Simulation summary

Ti3TaIn2 (P4/mmm) (at 10 GPa) was studied in HSE06 hybrid DFT (remark: without LO-TO splitting), where its highest optical phonon frequency at Γ equals 280 cm-1. Within DFT (PBEsol), AgAlSe2 (P-4m2) (+1.5% biaxial strain in the (001) plane) (remark: without LO-TO splitting) is found to have a highest optical phonon frequency at Γ of 374 cm-1. As measured, GaP (zincblende, F-43m) at ambient pressure has a highest zone-centre phonon of 365 cm⁻¹ (quoted experimental phonon frequency). Within PET-MAD-S 1.6 (machine-learned potential), GaP (I4/m) (at 1 GPa) (remark: without LO-TO splitting) is found to have a highest optical phonon frequency at Γ of 355 cm-1. Rb2CaCl2I2 (I4/mmm) (+2% biaxial strain in the (001) plane, other dimensions held) was studied in r2SCAN meta-GGA (remark: without LO-TO splitting), where its highest optical phonon frequency at Γ equals 239 cm-1. FrKBr2 (R-3m) (on the lattice of FrKI2) was studied in HSE06 hybrid DFT (remark: without LO-TO splitting), where its highest optical phonon frequency at Γ equals 79 cm-1. HfGe2Si3N8 (R-3m) was studied in PET-OMat-S+D3(BJ) (machine-learned potential) (remark: without LO-TO splitting), where its highest optical phonon frequency at Γ equals 889 cm-1. Within SevenNet-0 (machine-learned potential), CdHgZn2O4 (R3m) (remark: without LO-TO splitting) is found to have a highest optical phonon frequency at Γ of 513 cm-1. Within rVV10, Sn2TiS3Se3 (P3m1) (at 0.5 GPa) (remark: without LO-TO splitting) is found to have a highest optical phonon frequency at Γ of 319 cm-1. Within r2SCAN meta-GGA, Pd3RuSi8 (Pm-3m) (remark: without LO-TO splitting) is found to have a highest optical phonon frequency at Γ of 384 cm-1. Experiment gives unstrained MgGeO3 (R-3) a highest zone-centre phonon of 722 cm⁻¹ (powder, Raman and infrared spectroscopy). Within HSE06+D3, MgGeO3 (P2_1/m) (+1.2% biaxial strain in the (001) plane) (remark: without LO-TO splitting) is found to have a highest optical phonon frequency at Γ of 872 cm-1. SrBi2Ga2O7 (R32) was studied in MACE-MPA-0 (machine-learned potential) (remark: without LO-TO splitting), where its highest optical phonon frequency at Γ equals 723 cm-1. Ta2PdSi2 (Immm) was studied in r2SCAN meta-GGA (remark: without LO-TO splitting), where its highest optical phonon frequency at Γ equals 502 cm-1. Within DFT (PBEsol), K2PbGeBr6 (R3) (remark: without LO-TO splitting) is found to have a highest optical phonon frequency at Γ of 153 cm-1. Sn3Ge8Si (P3m1) (+6.75% shear strain between [11-20] and [0001]) was studied in r2SCAN meta-GGA (remark: without LO-TO splitting), where its highest optical phonon frequency at Γ equals 368 cm-1. InAsO4 (I4_1/a) was studied in DFT (PBEsol) (remark: without LO-TO splitting), where its highest optical phonon frequency at Γ equals 777 cm-1. Within MACE-MPA-0 (machine-learned potential), Sc2B2AlN5 (R3m) (remark: without LO-TO splitting) is found to have a highest optical phonon frequency at Γ of 735 cm-1. Within MACE-MPA-0 (machine-learned potential), Y2NiZn (P4/mmm) (remark: without LO-TO splitting) is found to have a highest optical phonon frequency at Γ of 138 cm-1. Mg2Pb3S3Se2 (R-3m) (+2% biaxial strain in the (10-10) plane) was studied in r2SCAN meta-GGA (remark: without LO-TO splitting), where its highest optical phonon frequency at Γ equals 301 cm-1. Pb4SnTe5 (R-3m) (-3% biaxial strain in the (0001) plane) was studied in rev-vdW-DF2 (remark: without LO-TO splitting), where its highest optical phonon frequency at Γ equals 129 cm-1. Cd2ZnSe2Te (P3m1) was studied in r2SCAN meta-GGA (remark: without LO-TO splitting), where its highest optical phonon frequency at Γ equals 215 cm-1. β-Be3N2 was studied in PET-OMAD-S (machine-learned potential) (remark: without LO-TO splitting), where its highest optical phonon frequency at Γ equals 1087 cm-1. ZnMnF6 (R-3) was studied in MACE-MPA-0 (machine-learned potential) (remark: without LO-TO splitting), where its highest optical phonon frequency at Γ equals 566 cm-1. Zr3MoPt2 (P4/mmm) was studied in DFT (PBEsol) (remark: without LO-TO splitting), where its highest optical phonon frequency at Γ equals 222 cm-1. Within PET-OMat-S (machine-learned potential), LaMnAsO6 (P312) (on the lattice of LaMnSbO6) (remark: without LO-TO splitting) is found to have a highest optical phonon frequency at Γ of 624 cm-1.